PBEsol gives Ga₃GeCN₃ [Pm, #6] (at a pressure of 4.5 GPa) a volume of 11.3 Å³ per atom.
PET-OMat-S (machine-learned potential) predicts that Mo₂Sn₃Pb [Fmm2, #42] has a volume of 21.6 Å³ per atom.
BLYP predicts that TaMo5 [P4/mmm] has a volume of 16.8 Å³ per atom.
BLYP predicts that SrMgCu₂ [R3̄m, #166] has a volume of 24.2 Å³ per atom.
r2SCAN gives ordered LaYP₀.₅Sb₀.₅Bi [P2/m, #10] a volume of 31.5 Å³ per atom.
PET-OMat-S+D3(BJ) (machine-learned potential) gives K₂ThI₂Br₄ [C2/m, #12] a volume of 42.4 Å³ per atom.
In experiments on unstrained TiIr (P4/mmm), the volume is 14.74 Å³/atom (diffraction). vdW-DF-C09 gives TiIr [Cmmm, #65] (under biaxial strain of +1.5% in the (001) plane) a volume of 14.9 Å³ per atom.
PBEsol predicts that Au₆InSn [Fm3̄m, #225] has a volume of 18.2 Å³ per atom.
PBEsol predicts that SrN2 [C2/c] has a volume of 14.8 Å³ per atom.
PBEsol gives Ba₂AuSb [R3̄m, #166] a volume of 33.3 Å³ per atom.
HSE06 gives MgTiNi₄ [F4̄3m, #216] a volume of 12.3 Å³ per atom.
optB86b-vdW gives Sc2Se [I4/mmm] a volume of 19.2 Å³ per atom.
r2SCAN predicts that InAl3P3As [Amm2] has a volume of 22.3 Å³ per atom.
LDA predicts that β1-Cu₃Al has a volume of 11.7 Å³ per atom.
AM05 predicts that YNiGa [P6̄m2, #187] has a volume of 18.0 Å³ per atom.
HSE06 predicts that Hf₂Co₃Al [R3̄m, #166] has a volume of 13.9 Å³ per atom.
r2SCAN gives ScCuIn [P6₃/mmc, #194] a volume of 18.7 Å³ per atom.
r2SCAN predicts that ordered Rb₀.₅K₁.₅NaAs [P3m1, #156] (-3% [112̄0] uniaxial strain) has a volume of 32.8 Å³ per atom.
r²SCAN+SOC gives MoRu3 [P63/mmc] a volume of 14.0 Å³ per atom.
r2SCAN predicts that TiHfTaGe₆ [P2, #3] has a volume of 16.4 Å³ per atom.
HISS predicts that 211 MAX phase V₂AlC has a volume of 11.4 Å³ per atom.
Experimentally, GdVO4 (I41/amd) has a volume of 13.63 Å³/atom (diffraction). PBEsol gives scheelite GdVO₄ a volume of 12.0 Å³ per atom.
OFR2 gives Hf₂ZrAl₃ [Cmmm, #65] a volume of 18.5 Å³ per atom.
PBEsol gives ZrTiAu [I4mm, #107] a volume of 18.5 Å³ per atom.